Calculations on CrRu3Zn2 in P4/mmm with MACE-MPA-0 (machine-learned potential) yield a GH of 82.93 GPa, an E_Hill of 217.3 GPa, a C11 of 270.6 GPa, a C12 of 169.1 GPa, a C13 of 157.6 GPa and a C33 of 222.9 GPa. Calculations on PbFCl-type lanthanum fluorosulfide with SevenNet-l3i5 (machine-learned potential) yield a mean atomic volume of 19.2 Å3/atom. Experimentally, it has a volume of 19.09 Å³/atom (diffraction). With MS-PBEl, we obtain for CrFeGe2 in Fm-3m (remark: doubtful: it includes the strain energy of another functional's geometry) a ΔHf of 0.10 eV/atom. Calculations on LaAg2AlPb in P4/mmm (2 + 2 superlattice) with PET-OMat-S (machine-learned potential) yield a ΔHf of -0.30 eV/atom. With RPA@r²SCAN, we obtain for MgNb2C in R-3m a ΔHf of -0.31 eV/atom. Calculations on Ti6AgAu in F4_132 (superlattice with 2/2 periodicity) with PET-OMAD-S (machine-learned potential) yield a GH of 66.51 GPa, an E_Hill of 169.7 GPa, a ν (Hill average) of 0.276, a longitudinal wave speed cL in a polycrystal of 5.310 km s⁻¹, a transverse acoustic velocity vT in polycrystalline form of 2.954 km s⁻¹ and a Debye temperature (elastic) of 387.7 K. With PET-OMat-S (machine-learned potential), we obtain for LaAg2AlIn in I4mm (superlattice with 1/1 periodicity) a Debye temperature (elastic) of 185.5 K. Calculations on Hf2TaNbSi2 in Pma2 (2 + 2 superlattice) with HSE06 yield a calculated Eg of 0.00 eV.